Computed values

- Si4TiZr in P21/m, Sc incorporated on the Zr sublattice (Sc_Zr), 1 in 4: DFT (PBE) a-axis length 7.258 Å, lattice constant b 3.618 Å, lattice constant c 7.351 Å, avg. dopant–NN distance (10 neighbors) 2.788 Å, volumetric strain based on volume per atom -0.114 %
- Ba2CaOsO6 in Fm-3m: hybrid DFT (HSE06) maximum local spin moment 1.500 μB
- CGeSi2 in Cm, As incorporated on the Ge sublattice (As_Ge) (site 1 of 2), 25% As: DFT (r2SCAN) density of states within about 0.4 eV of the Fermi energy 0.129 states/eV per atom
- (11-20)-oriented NiAs-type BiPt surface, 6.5 Å film: DFT (PBE) workfunction 4.45 eV
- FeCu in P4/mmm: MACE-MPA-0 (machine-learned potential) (remark: without LO-TO splitting) highest-frequency Γ mode without LO–TO splitting 247 1/cm
- (100)-oriented AlGeNa surface in P4/nmm, 6.3 Å film: PET-OMat-S (machine-learned potential) surface formation energy 0.56 J/m²
- As2GaIn2N in I-4m2: DFT (PBE) cell volume per atom 22.6 Å³/atom
- GeO8Sn3 in Immm, neutral vacant O site (Va_O) (site 1 of 3), 24-atom cell: PBE+D3 calculated largest eigenvalue gap in the neighborhood of the Fermi level 0.826 eV, calculated energy gap between occupied and unoccupied states 0.826 eV
- (11-20)-oriented AlAs3In2 surface in P3m1, 8.5 Å film: HSEsol calculated smallest valence-to-conduction band gap at the same k-point 1.688 eV
- AuHf2 in I4/mmm: DFT (PBEsol) cell volume per atom 19.8 Å³/atom [experiment: volume = 20.19 Å³/atom (diffraction)]
- GeSi7W4 in Pm: DFT (PBE) a-axis length 4.574 Å, lattice constant b 4.590 Å, lattice constant c 7.942 Å, cell angle beta (conventional cell) 90.20 deg
- C4Si3Ti in P-4m2, Hf incorporated on the Ti sublattice (Hf_Ti), 1 in 4: DFT (PBEsol) substitutional energy 0.41 eV
- O4SiTi in C2: hybrid DFT (HSE06) calculated largest eigenvalue gap in the neighborhood of the Fermi level 5.661 eV, calculated energy gap between occupied and unoccupied states 5.661 eV
- Pd3Re2Ru3 in P-1, Au incorporated on the Ru sublattice (Au_Ru) (next to 5 Pd, 3 Re and 4 Ru), 1 in 12: DFT (PBE) substitutional energy 0.35 eV
- (100)-oriented Ge2LaNi2 surface in I4/mmm, 4.2 Å film: AM05 calculated bandgap 0.00 eV [experiment: bulk Ge2LaNi2 (I4/mmm): band gap = 0 eV (a metal, no gap)]
- Ge4SSe3 in Pmc21: rev-vdW-DF2 electron effective mass 0.23 m₀
- Al2InSbSr in P3m1: MACE-MPA-0 (machine-learned potential) cell volume per atom 28.9 Å³/atom
- AgCs6CuO2 in P-6m2: DFT (PBEsol) ΔH_f -0.53 eV atom⁻¹
- (11-20)-oriented WC-type NNb surface, 8.9 Å film: PET-OMat-S (machine-learned potential) surface formation energy 2.71 J/m²
- AlS in P63mc, Br incorporated on the S sublattice (Br_S) (site 1 of 4), 1 in 24: PBE+D3(BJ) (remark: doubtful) total spin moment per cell 0.370 μB, maximum local spin moment 0.013 μB
- AlB2InN4 in Cm: SCAN (remark: doubtful: it includes the strain energy of another functional's geometry) AlBN2–InBN2 mixing energy (Cm endmembers as reference) 24.95 meV/atom
- alpha-SeSn, two-dimensional crystal, 4 layers: rev-vdW-DF2 average nearest-neighbor distance 2.765 Å, thickness excluding van der Waals radii 20.39 Å, mean layer spacing 5.815 Å
- Hf3S2Se2Si4Zr in I4mm: DFT (r2SCAN) Zr2Si2SeS–Hf2Si2SeS mixing energy (P4mm endmembers as reference) 0.171 meV/atom
- Bi2SeTe2 in R-3m, two-dimensional crystal, 2 layers: PBE+D3(BJ) average nearest-neighbor distance 3.054 Å, thickness excluding van der Waals radii 17.19 Å, mean layer spacing 9.946 Å
- (001)-oriented FeB-type LaSi surface in Pnma, 5.9 Å film: PBE+D3 workfunction 2.87 eV
- MgO2Zn in R-3m, neutral vacant Mg site (Va_Mg), under -1.5% of biaxial strain in the (0001) plane ({111} on the underlying cubic axes), 28-atom cell: DFT-LDA total spin moment per cell 1.967 μB, maximum local spin moment 0.198 μB
- (110)-oriented rutile-type O2Si surface, 12.0 Å film: HSE06@PBE valence band maximum below the vacuum level 9.37 eV [experiment: O2Si (amorphous): ionisation energy = 9.4 eV]
- SiGe in Pmma, neutral Si-on-Ge antisite, 32-atom cell: SCAN calculated largest eigenvalue gap in the neighborhood of the Fermi level 0.584 eV, calculated energy gap between occupied and unoccupied states 0.584 eV [experiment: Si0.5Ge0.5 (alloy, amorphous): optical gap = 1.45 eV (film, hydrogenated a-Si,Ge:H, about 50 at.% Ge, glow discharge, Tauc plot)]
- rutile O2Sn, Cl incorporated on the O sublattice (Cl_O), under -0.8% of biaxial strain in the (001) plane, 1 in 16: DFT (PBEsol) a-axis length 4.735 Å, lattice constant c 3.361 Å, avg. dopant–NN distance (3 neighbors) 2.422 Å, volumetric strain based on volume per atom 3.877 %
- CoH3Zr in Cmcm: DFT (PBE) density of states within about 0.2 eV of the Fermi energy 0.405 states/eV per atom, degree of spin polarisation around E_F 5.66 %, maximum local spin moment 0.516 μB
- O8ScSi2Ta in I-4m2: SevenNet-0 (machine-learned potential) shear modulus (VRH average) 93.90 GPa, E_VRH 245.7 GPa, C11 378.2 GPa, C12 84.31 GPa, C13 145.1 GPa, C33 434.2 GPa
- H3Li4N3Zn in Imm2, C incorporated on the N sublattice (C_N) (site 1 of 2), 8.33% C: PBE+D3(BJ) total spin moment per cell 1 μB, maximum local spin moment 0.544 μB